DFT results

optB88-vdW gives VSeCl in P2_1/m (remark: doubtful: the result may owe much to the strain of another method's geometry) a calculated band gap of 0.00 eV.
r2SCAN meta-GGA gives ordered In0.8Al0.2P in Imm2 a calculated band gap of 1.44 eV. As measured, In0.8Al0.2P (P63mc) has a band gap of 1.8 eV (nanostructure, 300 K, broad cathodoluminescence peak assigned to the shell).
HISS predicts that Mg2W3O8 in P6_3mc (remark: doubtful: the cells may differ in a second way, such as a distortion that only some of them made, so their differences needn't come from the stated change) has a calculated band gap of 2.60 eV.
HISS predicts that VRh3 in Pm-3m (-2.4% uniaxial strain along [001]) has a calculated band gap of 0.00 eV.
WC predicts that Cs3AuI2 in I4/mmm has a calculated band gap of 2.96 eV.
HSE06 hybrid DFT predicts that LiCaBN2 in I-4m2 has a calculated band gap of 3.54 eV.
DD-r2SCANH predicts that FrSr2F5 in I4/mmm has a calculated band gap of 10.75 eV.
HSE06 hybrid DFT predicts that LiTaIrGa in F-43m (lattice fixed to that of LiTaIrAl) has a calculated band gap of 1.47 eV.
HSE06 hybrid DFT predicts that BaCu4As2 in Cmmm (under biaxial strain of -1.2% in the (100) plane) has a calculated band gap of 0.00 eV.
r2SCAN+SOC gives ScTi2N3 in P-3m1 a calculated band gap of 0.00 eV.
evGW0@r2SCAN predicts that TaBiV2O10 in Amm2 has a calculated band gap of 2.64 eV.
M06 predicts that CsGaSbH in P3m1 has a calculated band gap of 1.77 eV.
TPSS predicts that CaYGe2 in Amm2 has a calculated band gap of 0.00 eV.
SG4 gives ordered Cs0.4Li0.6At in C2/m (under biaxial strain of +1.2% in the (100) plane) a calculated band gap of 2.80 eV.
DFT (PBEsol) gives TaVIr2O8 in Immm a calculated band gap of 0.00 eV.
DFT-LDA predicts that ZnO in P3m1 (-1.2% biaxial strain in the (0001) plane) has a calculated band gap of 0.61 eV. Experimentally, unstrained ZnO (adamantine, P63mc) has a band gap of 3.3 eV (300 K).